DFT results

zinc-blende BP (space group F-43m, #216), -1.5% uniaxial strain along [111] by GW (G0W0 from PBE) -> computed smallest direct gap 4.149 eV [observed: BP (F-43m): smallest direct gap 4.25 eV (film, photo- and electroreflectance)]
AlB2N3 (space group C2/m, #12) by HSE06@PBE -> computed smallest direct gap 4.438 eV
CdMg4O5 (space group Cm) by HSE06@PBE -> computed smallest direct gap 3.427 eV
La5YO9 (space group P3m1), +2.4% biaxial strain in the (0001) plane by PBE0@PBE -> computed smallest direct gap 6.488 eV
BaSb2O6 (space group P-31m, #162), -1.2% biaxial strain in the (11-20) plane by PBEsol -> computed smallest direct gap 3.186 eV
Ag6STeI2 (space group C2) by PBE0@PBE -> computed smallest direct gap 2.046 eV
InGaAlP3 (space group P3m1, #156), +1% biaxial strain in the (0001) plane by GW (G0W0 from PBE) -> computed smallest direct gap 1.843 eV
Mg5Zn2O7 (space group I4/mmm, #139), +2.4% uniaxial strain along [001], other dimensions held by PBEsol -> computed smallest direct gap 2.918 eV